## hexagonal CsSrCO3F in P-6m2, #187
vdW-DF2 results
remark: doubtful
hole mass (harmonic mean over directions): 2.232 m_e

## cubic MgHfIr2 in Fm-3m, #225
AM05 results
volume: 16 Å³ per atom

## tetragonal PtCuAl2 in I4/mmm, #139
vdW-DF2 results
density of states within about 0.2 eV of the Fermi level: 0.237 states/eV per atom
mean Fermi velocity: 10.81 10⁵ m/s

## rhombohedral CdHgSTe in R3m, #160, -3.6% biaxial strain in the (10-10) plane
Stillinger-Weber (force field) results
remark: without LO-TO splitting
highest zone-center phonon: 360 cm⁻¹

## tetragonal KCoO2 in P4/nmm, #129, -1% biaxial strain in the (001) plane
hybrid DFT (HSE06) results
remark: not the ground state
calculated band gap: 2.8 eV

## rhombohedral NaBiS2 in R-3m, #166, on the lattice of NaBiSe2
BLYP results
calculated smallest direct gap: 1.505 eV
experiment: NaBiS2 (alloy, Fm-3m): band gap = 1.4 eV (nanostructure, optical absorption)

## tetragonal HfZrTa2Ge2 in I4mm, #107, -0.5% uniaxial strain along [110]
MACE-MPA-0 (machine-learned potential) results
volume: 19 Å³ per atom

## 1T-TiS2, +1.12% shear strain between [11-20] and [1-100]
HSE06+D3(BJ) results
lowest optical phonon at the zone centre (negative if imaginary): 148.8 cm⁻¹